At the PBE level, trigonal BaAlGeH (space group P3m1, no. 156) (under 4 GPa pressure) shows a calculated min. direct gap of 1.251 eV.
According to LDA, SnSi3 (space group P-4m2) (remark: doubtful: the gap is so narrow that the bands may be crossed or inverted) has a calculated min. direct gap of 0.417 eV.
According to GLLB-SC, fluorite CdF2 (space group Fm-3m) (at 2.5 GPa) has a calculated min. direct gap of 6.667 eV. Experimentally, CdF2 (Fm-3m) at ambient pressure has a smallest direct gap of 8.7 eV.
At the GW (G0W0 from PBE) level, orthorhombic InBr (indium(I) bromide) (space group Cmcm, no. 63) shows a calculated min. direct gap of 1.689 eV. As measured, it has a smallest direct gap of 2.33 eV (2 K, polarised reflection).
At the WC level, MgMoN2 (space group P63/mmc) (at 16 GPa) shows a calculated min. direct gap of 1.665 eV.
According to HSE06@PBE, Ca₃PCl₃ perovskite (-3% (001) biaxial strain) has a calculated min. direct gap of 2.661 eV.
According to HSE06, cubic LaH₃ (lanthanum trihydride) (space group Fm-3m, no. 225) has a calculated min. direct gap of 0.434 eV. Experimentally, it has an optical gap of 1.87 eV.
According to RPBE, zinc-blende GaAs (space group F-43m) (at 6 GPa) has a calculated min. direct gap of 1.092 eV. As measured, GaAs (F-43m) at ambient pressure has a band gap of 1.43 eV (bulk).
At the HSEsol level, AlSb (aluminum antimonide) ([001], [110] shear strain component = +5.4%) shows a calculated min. direct gap of 1.953 eV. As measured, unstrained AlSb (F-43m) has a smallest direct gap of 2.22 eV (300 K, optical).
According to HSE06@PBE, PbFCl-type PbFBr (at the lattice parameters of PbFCl) has a calculated min. direct gap of 3.387 eV.
At the HSE06@PBE level, rhombohedral GaAlN₂ (space group R-3m, no. 166) (+1.6% uniaxial strain parallel to [0001]) shows a calculated min. direct gap of 4.067 eV.
According to GFN1-xTB (tight binding), rhombohedral GeSiC₂ (space group R3m, no. 160) ((0001) plane strained biaxially by +3%, remaining dimensions unchanged) has a calculated min. direct gap of 1.997 eV.
According to PBE, ZnO (space group F-43m) (+1.5% biaxial strain in the (001) plane, other dimensions held) has a calculated min. direct gap of 0.782 eV. Measurements on unstrained ZnO (zinc blende, F-43m) find a band gap of 3.27 eV.
According to GW (G0W0 from PBE), half-Heusler HfNiSi (under 4 GPa pressure) has a calculated min. direct gap of 1.913 eV.
According to HSE06@PBE, zinc-blende ZnS (space group F-43m) has a calculated min. direct gap of 3.418 eV. Experimentally, it has a band gap of 3.6 eV (sphalerite).
At the GW (G0W0 from PBE) level, CuAu-ordered GaAlAs₂ (-3.6% uniaxial strain parallel to [001]) shows a calculated min. direct gap of 1.661 eV.
According to HSE06@PBE, rock-salt magnesium sulphide (uniaxial strain ∥ [001]: +3%, transverse dimensions constant) has a calculated min. direct gap of 4.618 eV.
According to GW (G0W0 from PBE), zinc-blende BP (space group F-43m) (-0.5% uniaxial strain along [110]) has a calculated min. direct gap of 4.248 eV. Experimentally, BP (F-43m) has a smallest direct gap of 4.25 eV (film, photo- and electroreflectance).
At the HSE06 level, Sc2InAlN4 (space group Cmmm) shows a calculated min. direct gap of 2.073 eV.
According to HSE06, rock-salt sodium iodide has a calculated min. direct gap of 4.647 eV. In experiments on it, the band gap is 5.8 eV.
According to HSE06, rhombohedral AlBNAs (space group R3m, no. 160) (-1% uniaxial strain parallel to [0001]) has a calculated min. direct gap of 1.596 eV.
According to TPSS, BN (space group F-43m) (-1.2% uniaxial strain along [110]) has a calculated min. direct gap of 9.015 eV. In the lab, BN (hexagonal (layered), P63/mmc) shows a smallest direct gap of 6.42 eV (film, 300 K, photocurrent excitation spectroscopy).
According to LDA, cubic boron arsenide (space group F-43m, no. 216) (+1.5% (001) biaxial strain) has a calculated min. direct gap of 3.120 eV. In experiments on unstrained BAs (F-43m), the smallest direct gap is 4.12 eV (298 K, ellipsometry).
According to HSE06, MgO (magnesia) (-1.5% (001) biaxial strain) has a calculated min. direct gap of 6.599 eV. When unstrained MgO (Fm-3m) is measured, the band gap is 7.67 eV (ground-state structure, not zinc-blende; at Γ).